Calculated properties

crystal	symmetry	case	method	remark	result	expt.
SrAg$_5$	P6/mmm, #191	-	r²SCAN	-	mass density 8.02 g/cm³; energy relative to the most stable decomposition products -25 meV per atom; crystal binding energy relative to isolated atoms 2.87 eV/atom; density of states at the Fermi level 0.38 per eV per atom	density 8.16 g/cm³ (hexagonal)
Li$_2$Pt$_2$B	Pbam, #55	-	r²SCAN	-	ρ$_{ph}$(300 K) along the best-conducting direction (r2SCAN) 11.48 μΩ-cm; ρ$_{max}$/ρ$_{min}$ over crystal directions in r2SCAN 1.21; electrical resistivity due to phonon scattering at 77 K, calculated with Ziman's formula and the r2SCAN functional 1.59 μΩ-cm; temperature coefficient of the phonon-limited resistivity at room temperature 0.407 % per K; Drude relaxation time at room temperature (r2SCAN) 19.5 fs; r2SCAN plasma frequency 4.43 eV	-
Hf$_5$SbTe$_4$	Amm2, #38	-	rev-vdW-DF2	-	atomic volume 23.4 Å^3/atom	-
SrAs$_2$O$_6$	P$\bar{3}$1m, #162	-	r²SCAN	-	enthalpy of formation -1.93 eV/atom	-
Co2O3	R-3c	-	r²SCAN	-	m$_h$* along the heaviest direction 11.93 mₑ; energy separation between the highest and second-highest valence bands at the VBM k-point 0.22 eV; minimum energy separation to the next conduction band for states near the CBM 0.14 eV; minimum energy spacing between the highest and second-highest valence bands near the band edge 0.13 eV	-
KSnCl$_3$	R$\bar{3}$, #148	-	r2SCAN+rVV10	-	mass density 2.72 g/cm³; energy relative to the most stable decomposition products 26 meV per atom; crystal binding energy relative to isolated atoms 3.31 eV/atom	-
BeB$_2$S$_4$	P4$_2$/m, #84	-	r²SCAN	-	atomic volume 24.0 Å^3/atom	-
SO$_3$	P2$_1$/c, #14	-	r2SCAN+D4	-	mass density 2.56 g/cm³; energy relative to the most stable decomposition products -173 meV per atom	density 2.42 g/cm³ (asbestos-like form)
Zn$_7$Al	Fm$\bar{3}$m, #225	-	r²SCAN	-	enthalpy of formation 0.03 eV/atom	-
stibiotantalite (TaSbO$_4$)	-	-	an optimally tuned hybrid with spin-orbit coupling	-	calculated bandgap energy 4.55 eV	band gap 3.7 eV (powder, diffuse reflectance)
NaAgPb5	P4/mmm	-	r2SCAN+rVV10	-	total magnetic moment per atom 0.00 μB per atom	-
GaAl2	P-6m2	-	r²SCAN	-	total magnetic moment per atom 0.00 μB per atom	-
CuSe	P4/nmm	-	r2SCAN+rVV10	-	plasma energy (minimum over polarisation directions) 4.29 eV; solar absorptivity of a planar surface 36 %; negative of the ratio of the real to the imaginary part of the permittivity at 633 nm 3.32; spectral reflectance at 633 nm 79 %	-
KIO$_3$	I23, #197	-	HSE06	-	calculated bandgap energy 4.07 eV	KIO3 (P1): optical gap 4.02 eV (single crystal, 298 K, optical absorption edge)
NaFe$_2$As$_2$	I4/mmm, #139	-	PBEsol	-	total magnetic moment per atom 0.00 μB per atom	-
Na$_2$Be(CN$_2$)$_2$	Pn$\bar{3}$m, #224	-	PBEsol	-	atomic volume 16.3 Å^3/atom	-
LaAuSiH	P$\bar{3}$m1, #164	-	phonons alone in r2SCAN, at 300 K	-	r2SCAN electron mean free path at room temperature 7.4 nm	-
ordered Ba$_{0.5}$Sr$_{0.5}$As	P$\bar{6}$2m, #189	temperature: 300	Boltzmann equation in PET-MAD, on a structure that the potential relaxed and DFT didn't	-	wave-like tunneling fraction of κ$_L$ at room temperature from the Boltzmann transport equation with a machine learning potential 6 %; relative contribution of four-phonon processes to the scattering of heat-carrying modes at room temperature, from the Boltzmann transport equation with a machine-learned potential 6 %; thermal-conductivity-weighted median phonon mean free path at room temperature from the BTE with a machine-learning interatomic potential 17.8 nm	-
YAgS$_2$	P2$_1$/c, #14	-	r²SCAN	without LO-TO splitting	highest Γ-point phonon frequency 329 1/cm	-
alpha-Ga2O3	R-3c	temperature: 300	r²SCAN	-	r2SCAN BTE 4ph share of heat-carrying phonon scattering at room temperature 5 %; phonon MFP at 50% of cumulative κ$_L$ at room temperature from the Boltzmann transport equation with r2SCAN 59.5 nm	-
Cs$_2$BiH	Pnma, #62	-	G₀W₀@r2SCAN (with r2SCAN's spin-orbit coupling added)	-	calculated direct QP gap (G₀W₀+SOC) 1.66 eV; calculated difference between the direct and fundamental band gaps (G0W0+SOC) 0.00 eV	-
RhBr3	C2/m	-	r2SCAN+rVV10	-	total magnetic moment per atom 0.00 μB per atom	-
Tl$_2$PbMo$_2$O$_8$	R$\bar{3}$m, #166	-	r²SCAN	-	atomic volume 17.6 Å^3/atom	-
TlSCN	Pbcm, #57	-	r2SCAN+rVV10	-	lowest optical phonon frequency ω$_{opt}$(Γ) 28 1/cm; max. Gamma-point phonon frequency (incl. LO/TO splitting) 2075 1/cm	-
LaRuB$_4$	Cmmm, #65	-	PBEsol, Reuss's bound at 300 K	-	B$_R$ (300 K, PBEsol) 203.7 GPa	-
CsRuIrAs$_2$	Cccm, #66	-	r²SCAN	-	atomic volume 24.3 Å^3/atom	-
Cs2NaBiBr6	No. 87	-	HSE06	-	calculated minimum direct energy gap 4.17 eV; calculated band-gap energy (incl. SOC) 3.13 eV	-
ScAl$_3$C$_3$	R3m, #160	-	r²SCAN	-	enthalpy of formation -0.45 eV/atom	-
RbIn$_6$	I4/mmm, #139	-	the learned potential PET-MAD, at its own relaxed structure and not DFT's	-	equilibrium volume predicted by a machine-learned interatomic potential 32.34 Å^3/atom; MLFF-predicted E$_{form}$ after MLFF relaxation -0.071 eV/atom; energy relative to competing phases from a machine-learning potential at its own optimized geometries 118 meV per atom	-
Bi2S3	P-3m1	-	r2SCAN+rVV10	-	atomic volume 26.5 Å^3/atom	Bi2S3 (Pnma): volume 25.36 Å³/atom (diffraction)
NbO-type WN	-	-	r²SCAN	-	mass density 14.29 g/cm³; energy relative to the most stable decomposition products -14 meV per atom; crystal binding energy relative to isolated atoms 6.86 eV/atom; density of states at the Fermi level 0.26 per eV per atom	WN (phase not stated): density 15940 kg/m³
YCBr	C2/m, #12	-	r2SCAN+rVV10, for its lowest face	-	surface formation energy per unit area 0.12 J/m2; work function 4.51 eV	-